Calculated properties

| compound | symmetry | system | theory | remark | result | experiment |
|---|---|---|---|---|---|---|
| CaPb2Te3 | Immm | - | DFT (LDA) | - | volume per atom 32.3 Å3/atom | - |
| cubic InPtMnTi | F-43m | - | DFT-HSE06 | doubtful | maximum site-projected spin moment 4.080 μ_B | - |
| monoclinic Co3FeB4 | Pm | -0.75% uniaxial strain along [010] | DFT-PBEsol | - | electronic density of states near the Fermi level (within about 0.2 eV) 0.538 states/eV per atom; electron spin polarization in an energy window around E_F -43.47 %; maximum site-projected spin moment 0.832 μ_B; E(ε) − E(0) 0.410 meV per atom; σ (uniaxial, tension positive) -2.465 GPa | - |
| monoclinic Al7NiRh2Ru4 | C2/m | at 3 GPa | MACE-MPA-0 (machine-learned potential) | - | volume per atom 13.1 Å3/atom | - |
| orthorhombic PdK2F3Cl | Amm2 | - | DD-r2SCANH | - | calculated smallest direct gap 6.028 eV; median of the optical transition energies 15.98 eV | - |
| CuAuLi8 | I41/a | - | HSE12s | - | calculated band gap E_g 0.00 eV | - |
| tetragonal InAg6V | P4/mmm | - | r2SCAN+SOC | not the ground state | net spin moment 0.41 μ_B/atom | - |
| CsGaSe3 | Cc | - | DFT-PBEsol | - | enthalpy of formation -0.77 eV/atom | - |
| monoclinic CuAg2FrTe2 | C2/m | - | DFT-r2SCAN | doubtful: it relaxed to a cell whose proportions differ from the given one's by over 8% | calculated band gap E_g 1.90 eV | - |
| rhombohedral GaCdPTe | R3m | - | optB88-vdW | - | enthalpy of formation -0.24 eV/atom | - |
| SnSTe | Pm | Pm order with 43% unlike pairs | r2SCAN+rVV10 | - | ρ 5.532 g/cm³; nearest-neighbor distance averaged over all atoms 2.713 Å; unit-cell edge length a 6.725 Å; unit-cell parameter b 3.865 Å; unit cell dimension c 13.10 Å; lattice angle β of the conventional cell 100.9 ° | - |
| V3Co | Pm-3n | - | TASK | - | electronic density of states near the Fermi level (within about 0.2 eV) 0.591 states/eV per atom | - |
| tetragonal H4NI | P4/nmm | - | rev-vdW-DF2 | - | unit-cell edge length a 6.078 Å; ρ 2.995 g/cm³; nearest-neighbor distance averaged over all atoms 1.304 Å | a = 4.315 Å (tetragonal CsCl type, below -42 C); H4NI (β, NaCl type, Fm-3m): density = 2.513 g/cm³ (293 K) |
| MgSiS3 | C2/c | - | DFT-PBEsol | - | enthalpy of formation -0.94 eV/atom | - |
| Y2As | P4/nmm | - | DFT (LDA) | - | calculated band gap E_g 0.00 eV | - |
| tetragonal Cu2USi2 | P4/nmm | - | DFT-PBEsol | - | volume per atom 15.2 Å3/atom | Cu2USi2 (I4/mmm): volume = 15.75 Å³/atom (diffraction) |
| trigonal Al2TeO6 | P-31m | +1.5% biaxial strain in the (11-20) plane | PET-OMAD-S (machine-learned potential) | - | volume per atom 9.8 Å3/atom | - |
| Zr2Sn2S7Se | Cm | - | DFT-PBEsol | - | enthalpy of formation -0.91 eV/atom | - |
| tetragonal ZnRh6Ir | P4/mmm | - | DFT (LDA) | doubtful: the average over energy may be far from the value at the Fermi level itself, and can even change the other way | electronic density of states near the Fermi level (within about 0.2 eV) 0.988 states/eV per atom | - |
| Mg3Y4Co2 | P2/m | -1.5% uniaxial strain along [100] | DFT-HSE06 | - | electronic density of states near the Fermi level (within about 0.2 eV) 0.561 states/eV per atom | - |
| rhombohedral Ga4BP5 | R3m | at 3 GPa | RS-DDH | - | calculated smallest direct gap 1.369 eV | - |
| Fe3Co4Ni5 | Pmm2 | - | PET-OMat-S (machine-learned potential) | - | volume per atom 11.0 Å3/atom | - |
| hexagonal silicon(IV) oxide (SiO2) | P6322 | -2.4% uniaxial strain along [0001] | rigid-ion Morse (force field) | doubtful | E(ε) − E(0) 6.173 meV per atom; σ (uniaxial, tension positive) -4.817 GPa | - |
| orthorhombic CdRb2Ge | Cmcm | - | DFT-PBEsol | - | calculated smallest direct gap 0.260 eV | - |